First-principles data

[DFT-PBEsol] SnS2 (space group Pnnm), at the lattice parameters of PbS2 (remark: without LO-TO splitting): ω_max(Γ) = 454 cm⁻¹; vs experiment: unstrained SnS2 (P-3m1): highest zone-centre phonon 339 cm⁻¹ (single crystal, room-temperature far-infrared reflectivity)
[DFT-HSE06] hcp Ag (space group P63/mmc), +0.75% [11-20]/[0001] shear strain (remark: without LO-TO splitting): ω_max(Γ) = 162 cm⁻¹
[PET-OMAD-S (machine-learned potential)] CsPSSe2 (space group Immm) (remark: without LO-TO splitting): ω_max(Γ) = 506 cm⁻¹
[DFT-PBEsol] CsNdO2 (space group R-3m), P = 4 GPa (remark: doubtful: the run may have ended in a false, metastable or unconverged electronic or spin state; without LO-TO splitting): ω_max(Γ) = 426 cm⁻¹